Calculated properties

[TM] Pd2 Ti1 Zr3 (space group Amm2, no. 38): mean atomic volume = 18.8 Å^3/atom
[DFT-PBEsol] Al5 N2 P1 Sb2 (space group Cm, no. 8): mean atomic volume = 17.9 Å^3/atom
[PET-MAD-S 1.6 (machine-learned potential)] MoS3 (space group Imma): mean atomic volume = 19.0 Å^3/atom
[LC-ωPBE] Al4 As3 Ga1 N1 P1 (space group Cm, no. 8): mean atomic volume = 18.8 Å^3/atom
[SCAN+rVV10] Ag3 Pt1 (space group P4/mmm, no. 123): mean atomic volume = 16.2 Å^3/atom
[MACE-MPA-0 (machine-learned potential)] Ge1 Ta1 Ti1 (space group P6̄2m, no. 189): mean atomic volume = 16.1 Å^3/atom
[r²SCAN+D4] La6P2SeS3 (space group C2): mean atomic volume = 26.6 Å^3/atom
[optB86b-vdW] Bi1 I1 Se1 (space group P6₃mc, no. 186): mean atomic volume = 34.5 Å^3/atom [experimental value: Bi1 I1 Se1 (Pnma): volume 32.34 Å³/atom (293 K, diffraction)]